Task: estimate the r²SCAN result for ScPb2PO6 in P4/mmm.
Answer: E_form -1.99 eV atom⁻¹

Task: estimate the HSE result for Hf4BP3 in Pm-3m (at 1.5 GPa).
Answer: DOS within ~0.2 eV of E_F 0.223 states/eV per atom

Q: What does GGA-PBEsol give for trigonal Pb₃TaTi₂O₉ in P-3m1?
A: The DOS within ~0.4 eV of E_F is 0.245 states/eV per atom.

Task: estimate the r²SCAN result for GaSc3N4 in C2/m.
Answer: mean distance between the scandium site and the 6 closest atoms 2.233 Å

Task: estimate the r²SCAN result for tetragonal TiAg₃ in I4/mmm.
Answer: C12 92.81 GPa, C13 99.98 GPa, C33 134.1 GPa, C44 66.98 GPa, largest local magnetic moment (spin contribution) 0.853 Bohr magnetons and ν_H 0.337

Q: What does r²SCAN give for orthorhombic ordered Sn₀.₄Ge₀.₆Se₀.₄Te₀.₆ in Imm2 (+3% uniaxial deformation along [001])?
A: The average transverse strain is -0.555 %.

Task: estimate the HLE17 result for tetragonal W₂CoPtNi₂ in P4mm.
Answer: DOS within ~0.2 eV of E_F 0.772 states/eV per atom, spin polarization around the Fermi energy -17.73 % and largest local magnetic moment (spin contribution) 1.700 Bohr magnetons

Q: What does HSE give for monoclinic ordered In₀.₅Ga₁.₅O₃ in Cm?
A: The theoretical direct gap E_g,dir is 3.544 eV.
Measurements on In0.5Ga1.5O3 (alloy, monoclinic beta-Ga2O3 type (dominant), C2/m) find a band gap of 4.55 eV (film).

Task: estimate the MACE-MPA-0 (machine-learned potential) result for tetragonal Y₄Ni₃Pt in P4/mmm.
Answer: isotropic shear modulus μ (Hill approximation) 30.11 GPa, Hill-averaged Young's modulus 81.03 GPa, C11 126.1 GPa, C12 74.37 GPa, C13 61.90 GPa and C33 139.1 GPa

Task: estimate the HSE result for monoclinic FrNa₂LiCu₂P₂ in C2/m (under 2 GPa).
Answer: theoretical energy gap 1.09 eV

Task: estimate the HSE06+D3 result for InAlSe3 in Cmc21 (-1.5% biaxial strain in the (010) plane).
Answer: lattice constant a 3.859 Å, unit-cell parameter b 20.82 Å, length of lattice vector c 6.329 Å, calculated density 4.946 g cm⁻³, average nearest-neighbour interatomic distance 2.429 Å and d_min(Al–first shell) 2.343 Å

Task: estimate the vdW-DF-cx result for Mg4Pt3Al in P4/mmm.
Answer: DOS within ~0.2 eV of E_F 0.316 states/eV per atom

Task: estimate the AM05 result for rhombohedral KHCl₂ in R-3m (lattice fixed to that of KHBr₂).
Answer: theoretical energy gap 5.26 eV

Q: What does r2SCAN+D3(BJ) give for triclinic C₁₁H₁₅AgCl₂N₂O₂ in P1?
A: The calculated density is 1.976 g cm⁻³, the average nearest-neighbour interatomic distance is 1.216 Å, the lattice constant a is 5.791 Å, the unit-cell parameter b is 6.267 Å, the length of lattice vector c is 9.778 Å and the mean distance between the silver site and the 4 closest atoms is 2.188 Å.

Task: estimate the SevenNet-l3i5 (machine-learned potential) result for orthorhombic Ti₂MoGe₆ in C222 (biaxially strained by +0.5% in the (001) plane).
Answer: ΔE vs. the undeformed cell 0.590 meV atom⁻¹ and mean biaxial stress (tension positive) 1.174 GPa

Q: What does BEEF-vdW give for Ti3Nb3Ge4 in Amm2 (-2% biaxial strain in the (001) plane)?
A: The DOS within ~0.2 eV of E_F is 0.412 states/eV per atom, the ΔE vs. the undeformed cell is 12.52 meV atom⁻¹ and the mean biaxial stress (tension positive) is -6.152 GPa.

Q: What does HSE12 give for Zr4AsSe5 in C2/m (+2.4% biaxial strain in the (001) plane)?
A: The DOS within ~0.2 eV of E_F is 0.292 states/eV per atom, the ΔE vs. the undeformed cell is 13.09 meV atom⁻¹ and the mean biaxial stress (tension positive) is 3.567 GPa.

Q: What does r²SCAN give for Sr3NiN2O in P4/mmm (+1.5% biaxial strain in the (001) plane, other dimensions held)?
A: The hole effective mass (harmonic mean over directions) is 0.993 m_0, the largest local magnetic moment (spin contribution) is 1.072 Bohr magnetons, the ΔE vs. the undeformed cell is 4.131 meV atom⁻¹ and the mean biaxial stress (tension positive) is 2.558 GPa.

Q: What does r²SCAN give for Ta6V2Pd in Immm (+1% uniaxial strain along [010])?
A: The theoretical energy gap is 0.00 eV.

Q: What does r²SCAN give for monoclinic TaTiSi₃C₅ in Cm (+1% uniaxial deformation along [001])?
A: The lattice constant a is 10.48 Å, the unit-cell parameter b is 3.177 Å, the length of lattice vector c is 8.074 Å, the calculated density is 5.294 g cm⁻³, the average nearest-neighbour interatomic distance is 1.922 Å and the d_min(Ta–first shell) is 2.064 Å.

Task: estimate the rVV10 result for monoclinic CCl₃F₃Ge in C2/m.
Answer: theoretical energy gap 4.10 eV

Task: estimate the LDA result for orthorhombic BaZn₂Al in Cmcm.
Answer: DOS within ~0.2 eV of E_F 0.515 states/eV per atom

Q: What does PET-OMat-S (machine-learned potential) give for monoclinic MgPb₂SnS₄ in C2/m?
A: The lowest zone-centre optic mode frequency (negative when imaginary) is 47.58 1/cm.

Task: estimate the SevenNet-0+D3(BJ) (machine-learned potential) result for ZrGeO4 in Cmmm.
Answer: lowest zone-centre optic mode frequency (negative when imaginary) 123.3 1/cm